{"formula": "Sr4PtO6", "sg": "R-3c", "measured": "volume 14.81 Å³/atom (diffraction)", "xc": "SevenNet-l3i5 (machine-learned potential)", "atomic volume [Å³ per atom]": 15.3}
{"formula": "PdNiGe2", "sg": "Pmn21", "case": "uniaxial strain ∥ [001]: -0.5%", "xc": "PBE", "atomic volume [Å³ per atom]": 15.2}
{"formula": "MoNbSeTe3", "sg": "P3m1", "xc": "rev-vdW-DF2", "atomic volume [Å³ per atom]": 24.8}
{"formula": "SiC", "sg": "R3m", "measured": "SiC (P3m1): volume 10.35 Å³/atom (diffraction)", "xc": "PBEsol", "atomic volume [Å³ per atom]": 10.5}
{"formula": "Ta3Mo3N4", "sg": "P4mm", "case": "uniaxial strain ∥ [110]: +0.5%", "xc": "r2SCAN", "atomic volume [Å³ per atom]": 11.6}
{"formula": "HfZrSi3", "sg": "Cc", "case": "biaxially strained by -3.6% in the (001) plane", "xc": "PBE", "atomic volume [Å³ per atom]": 16.3}
{"formula": "MgZn5Se6", "sg": "Cm", "xc": "PBE", "atomic volume [Å³ per atom]": 24.2}
{"formula": "CrN", "sg": "I4/mmm", "case": "biaxially strained by -4.5% in the (001) plane", "measured": "unstrained CrN (Fm-3m): volume 8.92 Å³/atom (diffraction)", "xc": "PBEsol", "atomic volume [Å³ per atom]": 7.8}